First-principles data

We ran r2SCAN meta-GGA on NiMo7 (P4/mmm, #123) and found that its V/N is 15.2 A^3/atom.
We ran r2SCAN meta-GGA on CuMn2IO6 (R3, #146) and found that its V/N is 11.5 A^3/atom.
We ran MACE-MPA-0 (machine-learned potential) on Sn4SSe2Te (P4/mmm) and found that its V/N is 28.4 A^3/atom.
When PdAgSn6 (P-1, #2) is calculated with HSE06 hybrid DFT, the V/N is 24.5 A^3/atom.
We ran PET-MAD-S 1.6 (machine-learned potential) on CsLiHgTe2 (I-4m2, #119) and found that its V/N is 34.2 A^3/atom.
When C14H4S12 (P-1) (+2% uniaxial strain along [010]) is calculated with HSE06+D3, the V/N is 16.4 A^3/atom. In the lab, unstrained C14H4S12 (P-1) shows a volume of 15.67 Å³/atom (292 K, diffraction).
When Y6Cu6InGe2 (C2/m, #12) (under 5 GPa pressure) is calculated with PET-OMat-S (machine-learned potential), the V/N is 19.0 A^3/atom.
We ran HSE06 hybrid DFT on CrAs2 (P-6m2) and found that its V/N is 16.5 A^3/atom.
We ran HSEsol on Mg3Pd4Hg2 (P-3m1, #164) and found that its V/N is 16.5 A^3/atom.
We ran SOGGA on HfCo2NiSi5 (P3m1, #156) (+0.8% strain applied along the [0001] axis) and found that its V/N is 13.7 A^3/atom.
When Sn2Ge2SSe3 (I4/mmm, #139) is calculated with MACE-MPA-0 (machine-learned potential), the V/N is 24.6 A^3/atom.
When LiNbWO6 (P-421m) is calculated with PET-OMAD-S (machine-learned potential), the V/N is 11.3 A^3/atom. In experiments on it, the volume is 11.29 Å³/atom (diffraction).
We ran optB88-vdW on Y2CS (R-3m, #166) and found that its V/N is 18.9 A^3/atom.
When LaNd2SnO (P4/mmm, #123) (+1% equibiaxial strain in (001)) is calculated with HSE06 hybrid DFT, the V/N is 25.0 A^3/atom.
We ran DFT-LDA on KBiN2 (Fd-3m, #227) and found that its V/N is 28.3 A^3/atom.
We ran MACE-MPA-0 (machine-learned potential) on CsO4Cl (P42/nmc) and found that its V/N is 21.9 A^3/atom. In the lab, CsO4Cl (F-43m) shows a volume of 21.01 Å³/atom (diffraction).
When MgScAl6 (P4/mmm, #123) is calculated with rev-vdW-DF2, the V/N is 17.4 A^3/atom.
We ran DFT (PBEsol) on ScNi2 (Fd-3m, #227) (-2% strain applied along the [001] axis) and found that its V/N is 13.1 A^3/atom. As measured, unstrained ScNi2 (Fd-3m) has a volume of 13.72 Å³/atom (diffraction).
When Zn2TaN3 (C2/m) is calculated with r2SCAN meta-GGA, the V/N is 10.5 A^3/atom.
We ran r2SCAN+D3(BJ) on Hf2Zr2Se7Te (Cm, #8) (under 3 GPa pressure) and found that its V/N is 24.2 A^3/atom.
When MgTiFe4 (F-43m, #216) (+0.5% strain applied along the [111] axis) is calculated with EAM (force field), the V/N is 14.1 A^3/atom.
When NbMo3Se7Te (P3m1, #156) (-1% equibiaxial strain in (0001)) is calculated with r2SCAN+D3(BJ), the V/N is 21.0 A^3/atom.
We ran SevenNet-0 (machine-learned potential) on TiAgCu2 (Pmm2, #25) and found that its V/N is 14.8 A^3/atom.
We ran DFT (PBEsol) on YTaO4 (yttrium orthotantalate) (Cmc21, #36) and found that its V/N is 13.1 A^3/atom. As measured, YTaO4 (P2/c) has a volume of 12.25 Å³/atom (diffraction).
We ran PET-OMat-S (machine-learned potential) on FeNi2Te4 (C2/m) (+1% biaxial strain in the (100) plane) and found that its V/N is 20.4 A^3/atom.
When SrIr2P2 (I4/mmm, #139) is calculated with optB86b-vdW, the V/N is 18.5 A^3/atom.
When VNi (P4/mmm) (+1% uniaxial strain along [001]) is calculated with MEAM (force field), the V/N is 12.4 A^3/atom.
We ran DFT (PBEsol) on V7Pt (I4/mmm, #139) and found that its V/N is 13.1 A^3/atom.
We ran r2SCAN meta-GGA on MnFe4Pt3Ni4 (Pmmm, #47) and found that its V/N is 12.7 A^3/atom.
When Ti2MoGe6 (C222, #21) (+0.5% equibiaxial strain in (001)) is calculated with DFT (PBEsol), the V/N is 15.3 A^3/atom.
When LaGaB2O6 (R-3, #148) is calculated with SevenNet-0 (machine-learned potential), the V/N is 11.2 A^3/atom.
We ran r2SCAN meta-GGA on LiPt3 (Pm-3m, #221) and found that its V/N is 14.3 A^3/atom.